Calculated properties

Hf₂Ti₂C₃O (R3̄m), at a pressure of 15 GPa by PBEsol -> compression modulus 299 GPa
Mg₆TiO₈ (Fm3̄m), uniaxial strain ∥ [001]: -1% by PET-OMAD-S (machine-learned potential) -> mean atomic volume 10 Å³/atom
Ni₃B₂ (Immm) by PBEsol (remark: without LO-TO splitting) -> top zone-centre optical mode 760 cm⁻¹
Co₃AsO₈ (R3̄m), at a pressure of 20 GPa by revTPSS -> net magnetic moment μ 0.2 Bohr magnetons per atom
LaPd3B (Pm-3m) by HISS -> mean atomic volume 17 Å³/atom [observed: volume 15.13 Å³/atom (diffraction)]
rhombohedral lanthanum ferrite (R3̄c), +2% strain along [112̄0], no Poisson relaxation by PBEsol (remark: doubtful: the cells may differ in a second way, such as a distortion that only some of them made, so their differences needn't come from the stated change) -> computed bandgap 0.0 eV
Pb₂Sn₆Se₇S (Cm), biaxially strained by -1% in the (010) plane by rev-vdW-DF2 -> electron band mass 0.20 m0
Pd₂Ni (I4/mmm), ferromagnetic order by PBEsol+SOC -> DOS within ~0.4 eV of E_F 1.462 states/eV per atom, max. atomic spin moment m_s 0.846 μ_B, highest atom-resolved orbital moment m_L in absolute value 0.081 μ_B
ordered Ta₀.₅Nb₀.₅Mo (Pmmm), biaxially strained by -3% in the (010) plane by PBEsol (remark: without LO-TO splitting) -> top zone-centre optical mode 278 cm⁻¹
CaCoGe (P4/nmm) by HSE12s -> C33 61.03 GPa, C44 39.33 GPa, isotropic Poisson ratio (VRH) 0.189, longitudinal wave velocity of the polycrystalline aggregate 4.950 km s⁻¹, transverse elastic wave velocity in the polycrystal 3.065 km s⁻¹, Debye temperature Θ_D from the average sound velocity 377.9 K
orthorhombic lead chloride, applied [010]–[100] shear of +1.5% by GLLB-SC -> electron band mass 0.96 m0
LaGa₂ (P6/mmm), uniaxial strain ∥ [11̄00]: +2% by HSE06 -> mean atomic volume 24 Å³/atom [observed: unstrained LaGa2 (P6/mmm): volume 23.79 Å³/atom (diffraction)]
CuCr5Se8 (F-43m) by PBEsol -> computed bandgap 0.0 eV
LiAs3O8 (C2/m) by r2SCAN -> electron band mass 0.53 m0
Ba₂VO₄ (I4/mmm) by optB88-vdW -> heat of formation -3.1 eV per atom
Cu6TaVTe8 (P-4m2) by HSE06 -> heat of formation -0.4 eV per atom
ordered W₀.₇₅Mo₀.₂₅O₃ (I4mm), uniaxial strain ∥ [100]: -2.4% by r2SCAN (remark: doubtful) -> imaginary part of the refractive index at 589 nm 0.451
TiCo₆Ge₆ (P6/mmm), uniaxial strain ∥ [112̄0]: -3% by MACE-MPA-0 (machine-learned potential) -> mean atomic volume 13 Å³/atom
barium zincate (P3₁21), +2% strain along [0001], no Poisson relaxation by r²SCANh -> computed bandgap 3.6 eV
calcium phosphide (P6₃/mmc) by evGW@r²SCAN -> optical absorption threshold at 10 per micron 3.900 eV, reflectivity R(λ = 589 nm) 15.99 %, refractive index at 589 nm 2.333, imaginary part of the refractive index at 589 nm 0.000, refractive index at 193 nm 1.913, imaginary part of the refractive index at 193 nm 1.473
In₃AlN₂P₂ (Cm) by PET-MAD-S 1.6 (machine-learned potential) -> mean atomic volume 19 Å³/atom
Cr₃Hf₂Ta₃C₈ (P2/m), uniaxial strain ∥ [001]: +1.5% by PBEsol -> mean atomic volume 10 Å³/atom
NbTa₂W₈ (C2/m) by PET-MAD-S 1.6 (machine-learned potential) (remark: without LO-TO splitting) -> top zone-centre optical mode 222 cm⁻¹
C₁₇Fe₅PtO₁₆ (P1̄) by r²SCAN+rVV10 -> computed bandgap 1.8 eV
Cu₂FeAlO₄ (P3̄m1) by MS-B86bl -> net magnetic moment μ 0.1 Bohr magnetons per atom
Si₂BGe (C2/m) by r2SCAN (remark: doubtful: a label or description may not fit the structure that was computed) -> mean atomic volume 18 Å³/atom
Ti₅Ga₂C₃ (R3̄m) by MACE-MPA-0 (machine-learned potential) -> polycrystalline shear modulus in the Voigt-Reuss-Hill approximation 107.9 GPa, isotropic Young's modulus in the Voigt–Reuss–Hill (VRH) scheme 263.3 GPa, C11 324.2 GPa, C12 98.88 GPa, C13 82.65 GPa, C33 250.4 GPa
Pt2Si3 (P-3m1) by PBEsol -> DOS within ~0.2 eV of E_F 0.422 states/eV per atom
ZnVO₃ (C2/c), ferromagnetic order by r2SCAN -> lattice constant a 9.763 Å, cell length b 8.646 Å, unit cell dimension c 5.120 Å, mass per unit volume 5.083 g/cm³, average nearest-neighbour interatomic distance 1.869 Å, angle β between the conventional lattice vectors a and c 96.43 degrees
In₅GaSe₆ (Cm) by PET-OMAD-S+D3(BJ) (machine-learned potential) -> compression modulus 36 GPa
Pd₂AlSn (P2₁/c) by r²SCAN+SOC -> DOS within ~0.4 eV of E_F 0.267 states/eV per atom
BaCu₃O₄ (Cmmm), uniaxial strain ∥ [001]: +0.75% by PBEsol (remark: doubtful) -> net magnetic moment μ 0.1 Bohr magnetons per atom